Simulation summary

Within PET-MAD-S 1.6+D3(BJ) (machine-learned potential), Y2InN3 in P-3m1, no. 164 (under an applied pressure of 10 GPa) is found to have a volume of 13.0 Å³/atom. Within PET-OMat-S (machine-learned potential), AuSi4 in Ccce, no. 68 (under an applied pressure of 10 GPa) is found to have a volume of 15.2 Å³/atom. Within Stillinger-Weber (force field), Cd6STe5 in P-4m2, no. 115 is found to have a volume of 32.3 Å³/atom. Within PET-MAD-S 1.6 (machine-learned potential), Sr4HgCdGe2 in R-3m, no. 166 (under an applied pressure of 2 GPa) is found to have a volume of 28.5 Å³/atom. KNbO3 in R-3 was studied in PBEsol, where its volume equals 15.0 Å³/atom. As measured, KNbO3 (P4mm) has a volume of 12.98 Å³/atom (diffraction). Mg8ZnCdO10 in R-3m was studied in PBE, where its volume equals 10.0 Å³/atom. Y2Sc2AlInP6 in P2/m was studied in PBEsol, where its volume equals 19.6 Å³/atom. β-GaS in P6_3/mmc, no. 194 ((0001) plane strained biaxially by -0.8%) was studied in PBE+D3(BJ), where its volume equals 21.2 Å³/atom. In experiments on unstrained GaS (P63/mmc), the volume is 21.57 Å³/atom (diffraction). MoAg6 in Fm-3m, no. 225 (ε_[111] = -1.5%, uniaxial) was studied in PBEsol, where its volume equals 18.6 Å³/atom. Hf2Mo2CN3 in P-6m2, no. 187 was studied in PBEsol, where its volume equals 10.9 Å³/atom. zinc-blende InP ((001) plane strained biaxially by +2%) was studied in PBE, where its volume equals 26.9 Å³/atom. In the lab, unstrained InP (F-43m) shows a volume of 25.03 Å³/atom (diffraction). Within EAM (force field), FePtNi6 in P4/mmm, no. 123 ((110) plane strained biaxially by -1%) is found to have a volume of 11.1 Å³/atom.